| formula | symmetry | case | theory | result | experimental value |
|---|---|---|---|---|---|
| PbGeSi4N8 | I-4, No. 82 | +1.5% shear, axes [100] and [001] | HSE06 hybrid DFT | calculated lowest direct band-gap energy E_dir 3.588 eV; energy relative to the unstrained structure 1.259 meV per atom; τ 2.397 GPa | - |
| SrTiN2O8 | C2/c, No. 15 | -2.4% biaxial strain parallel to (100) | GLLB-SC | calculated lowest direct band-gap energy E_dir 4.048 eV | - |
| Cu2ZnSiS2Se2 | Fmm2 | at 4 GPa | GGA-PBEsol | calculated lowest direct band-gap energy E_dir 0.947 eV | - |
| InB3P3As | Cm, No. 8 | - | HSE06 hybrid DFT | calculated lowest direct band-gap energy E_dir 0.892 eV | - |
| hexagonal cesium magnesium chloride | P6_3/mmc, No. 194 | - | GGA-PBEsol | calculated lowest direct band-gap energy E_dir 5.214 eV | band gap 8.5 eV |
| yttrium sulfide (Y2S3) | P2_1/m, No. 11 | keeping the Bi2S3 lattice | DFT-LDA | calculated lowest direct band-gap energy E_dir 1.958 eV | unstrained Y2S3 (monoclinic, P21/m): band gap 2.58 eV |
| Ca4TiN4 | P-1, No. 2 | -2% uniaxial deformation along [001] | r2SCAN meta-GGA | calculated lowest direct band-gap energy E_dir 2.072 eV | - |
| sellaite (magnesium fluoride) | - | +2% biaxial strain parallel to (110) | DFT-LDA | calculated lowest direct band-gap energy E_dir 6.486 eV | unstrained MgF2 (P42/mnm): band gap 12.0 eV |